{"compound": "I9K2Mn2Na3", "space_group": "R3", "method": "r2SCAN", "computed Eg (direct) [eV]": 3.17}
{"compound": "lead scandium antimonate", "space_group": "R3", "method": "HSE06", "computed Eg (direct) [eV]": 4.09}
{"compound": "Li2PtO4H4(OH)2", "space_group": "C2", "method": "HSE06", "computed Eg (direct) [eV]": 4.13}
{"compound": "Cs2F5Mn", "space_group": "P4/mmm", "method": "r2SCAN+U", "computed Eg (direct) [eV]": 2.39}
{"compound": "CsLuO2", "space_group": "R-3m", "method": "HSE06", "computed Eg (direct) [eV]": 4.09}
{"compound": "BCuS2", "space_group": "Pna21", "method": "HSEsol", "computed Eg (direct) [eV]": 3.41, "volumetric mass density [g/cm^3]": 4.15, "formation energy with respect to competing phases [meV atom⁻¹]": -82, "measured": "BCuS2 (I-42d): band gap 3.61 eV (powder, UV-Vis diffuse reflectance)"}
{"compound": "As8K5Na3Pt4", "space_group": "Pmm2", "method": "HSE06", "computed Eg (direct) [eV]": 0.53}
{"compound": "BaCuScSe3", "space_group": "P21/m", "method": "HSEsol", "computed Eg (direct) [eV]": 1.18, "volumetric mass density [g/cm^3]": 5.50, "formation energy with respect to competing phases [meV atom⁻¹]": 19}
{"compound": "K2Fe2O(BO3)2", "space_group": "P321", "method": "r2SCAN", "computed Eg (direct) [eV]": 2.66}
{"compound": "ZrVF6", "space_group": "Fm-3m", "method": "HSE06", "computed Eg (direct) [eV]": 3.30}
{"compound": "As2Cs2LaNa", "space_group": "Ibam", "method": "HSE06", "computed Eg (direct) [eV]": 1.80}
{"compound": "lithium difluorophosphate", "space_group": "P42mc", "method": "r2SCAN", "computed Eg (direct) [eV]": 7.01}
{"compound": "NaNbSe2", "space_group": "P63/mmc", "method": "HSEsol", "computed Eg (direct) [eV]": 1.64, "volumetric mass density [g/cm^3]": 5.78, "formation energy with respect to competing phases [meV atom⁻¹]": 15}
{"compound": "cesium lead chloride", "space_group": "P63mc", "method": "HSE06", "computed Eg (direct) [eV]": 4.53}
{"compound": "H3MnNS", "space_group": "P21/m", "method": "r2SCAN+rVV10", "computed Eg (direct) [eV]": 2.61}
{"compound": "tetragonal lanthanum oxyfluoride", "method": "PBE", "computed Eg (direct) [eV]": 4.70}